{"compound": "tetragonal CsRbCaH₄", "space_group": "No. 107", "system": "+4.5% shear strain between [100] and [001]", "method": "r2SCAN+D4", "calculated band-gap energy [eV]": 3.48}
{"compound": "tetragonal CdSnAs₂", "space_group": "No. 115", "system": "-1.2% biaxial strain in the (001) plane", "method": "PBEsol", "calculated band-gap energy [eV]": 0.00, "lab value": "unstrained CdSnAs2 (chalcopyrite, I-42d): band gap 0.26 eV (298 K)"}
{"compound": "trigonal AgNi₂InSb", "space_group": "No. 156", "system": "on the lattice of CoNi2InSb", "method": "HSE06", "calculated band-gap energy [eV]": 0.00}
{"compound": "orthorhombic K₂AgSb", "space_group": "No. 63", "method": "HSE06", "calculated band-gap energy [eV]": 1.69}
{"compound": "rhombohedral CdCN₂", "space_group": "No. 166", "method": "LDA", "calculated band-gap energy [eV]": 2.13}
{"compound": "monoclinic SrCaN₄", "space_group": "No. 5", "system": "+1% uniaxial strain along [010]", "method": "PBEsol", "calculated band-gap energy [eV]": 0.00}
{"compound": "hexagonal Ge₃SiC₄", "space_group": "No. 187", "method": "PBE0", "calculated band-gap energy [eV]": 2.90}
{"compound": "rhombohedral Mg₂In₃GaO₈", "space_group": "No. 166", "method": "HSE06", "calculated band-gap energy [eV]": 3.63}
{"compound": "trigonal MgCdSnS₃", "space_group": "No. 156", "system": "+1% biaxial strain in the (11-20) plane", "method": "LDA", "calculated band-gap energy [eV]": 0.34}
{"compound": "hexagonal Ca₂NI", "space_group": "No. 194", "system": "at 1.5 GPa", "method": "HISS", "calculated band-gap energy [eV]": 3.89}
{"compound": "orthorhombic Li₂AgAuSnS₄", "space_group": "No. 23", "method": "HSE06", "calculated band-gap energy [eV]": 1.88}
{"compound": "Au2NiIn", "space_group": "I-4m2", "system": "on the lattice of Au2AgIn", "method": "WC", "calculated band-gap energy [eV]": 0.00}
{"compound": "monoclinic BiSO₃F", "space_group": "No. 11", "method": "HSE06", "calculated band-gap energy [eV]": 4.56}
{"compound": "rhombohedral Pb₅S₃Se₂", "space_group": "No. 166", "method": "LDA", "calculated band-gap energy [eV]": 0.16}
{"compound": "tetragonal Cs₂PbClBr₅", "space_group": "No. 107", "method": "BLYP", "calculated band-gap energy [eV]": 0.38}
{"compound": "In2GaP3", "space_group": "P3m1", "system": "-2.25% biaxial strain in the (0001) plane", "method": "GW (G0W0 from PBE)", "calculated band-gap energy [eV]": 1.23}
{"compound": "trigonal RbPbTlBr₆", "space_group": "No. 149", "method": "HSE06", "calculated band-gap energy [eV]": 2.21}
{"compound": "tetragonal Cs₂N₃I", "space_group": "No. 127", "method": "TPSSh", "calculated band-gap energy [eV]": 5.11}
{"compound": "rock-salt NaBr", "space_group": "Fm-3m", "system": "+2.25% shear strain between [110] and [001]", "method": "r2SCANh", "calculated band-gap energy [eV]": 5.63, "lab value": "unstrained NaBr (Fm-3m): band gap 7.1 eV"}
{"compound": "2H-YCuO2", "space_group": "P63/mmc", "system": "+1.6% uniaxial strain along [0001], other dimensions held", "method": "r2SCAN", "calculated band-gap energy [eV]": 2.90, "lab value": "unstrained YCuO2 (phase not stated): optical gap 3.5 eV"}
{"compound": "tetragonal Cu₂GaSi", "space_group": "No. 123", "method": "PBEsol", "calculated band-gap energy [eV]": 0.00}
{"compound": "tetragonal Zn₂GaPN₄", "space_group": "No. 82", "system": "+1% biaxial strain in the (001) plane", "method": "HSE06", "calculated band-gap energy [eV]": 3.78}
{"compound": "trigonal Ta₄Nb₅", "space_group": "No. 164", "method": "PBEsol+DMFT", "calculated band-gap energy [eV]": 0.00}
{"compound": "rhombohedral Sc₂GeTe", "space_group": "No. 160", "method": "HSEsol", "calculated band-gap energy [eV]": 0.00}